| Compound | Symmetry | Case | Method | Remark | Result |
|---|---|---|---|---|---|
| tetragonal CuMg2AlTe4 | I-4 | - | HSEsol | - | average volume per atom 29.8 Å³ per atom |
| monoclinic CsTh2Sb3 | P2_1/m | - | r²SCAN+rVV10 | - | net spin moment 0.00 μB/atom |
| orthorhombic Ca2HfO4 | Pbam | - | DFT (r2SCAN) | - | B0 136 GPa |
| orthorhombic SrIrSi4 | Pmma | - | DFT (PBEsol) | - | B0 96 GPa |
| Co5Pt4 | C2/m | - | DFT (r2SCAN) | - | highest magnetic moment on any atom 2.15 Bohr magnetons; saturation magnetization 1.10 T; absolute DOS spin polarization at EF 61 %; E(lowest non-FM order) − E(FM) 29 meV per magnetic atom |
| cubic Rb2NaAsCl6 | Fm-3m | - | r²SCAN+rVV10 | - | net spin moment 0.00 μB/atom |
| monoclinic Tl2Ga2Se3S | C2/c | - | DFT (r2SCAN) | - | average volume per atom 27.9 Å³ per atom |
| Sr9Lu3ScGa2O18 | P-3c1 | - | an estimate of Ce³⁺'s light (PBEsol ΔSCF and a learned potential's force constants, scaled to measurement) | - | estimated Eem (Ce³⁺, 5d→4f) 1.62 eV |
| monoclinic Bi5Ir2O12 | C2/m | - | DFT (r2SCAN) | - | average volume per atom 14.5 Å³ per atom |
| trigonal Sr2NiF6 | P-3 | - | r²SCAN+U+rVV10 | the magnetic order is undecided | net spin moment 0.22 μB/atom |
| monoclinic TiNb2MoO10 | P2/m | - | rev-vdW-DF2 | - | average volume per atom 13.7 Å³ per atom |
| hexagonal Sc3NbN4 | P6_3/mmc | - | DFT (r2SCAN) | - | net spin moment 0.00 μB/atom |
| tetragonal Pt5Te4 | I4/m | - | DFT (r2SCAN) | - | B0 76 GPa |
| LiMg4CoF12 | P21/m | - | DFT (r2SCAN) | - | average volume per atom 10.5 Å³ per atom |
| orthorhombic Ca2Sc2O5 | Pnma | H_i center | r²SCAN, against HSE06's band edges | - | donor depth below Ec 2.33 eV; deepest defect transition level, from the nearer of the VBM and CBM 2.33 eV; acceptor level above the VBM 3.00 eV; formation energy of H_i⁺ at the VBM relative to H2 gas -1.46 eV |
| tetragonal Au3InSb2 | I4/mmm | neutral V_In center, In-rich | DFT (r2SCAN) | - | ΔEf 1.40 eV |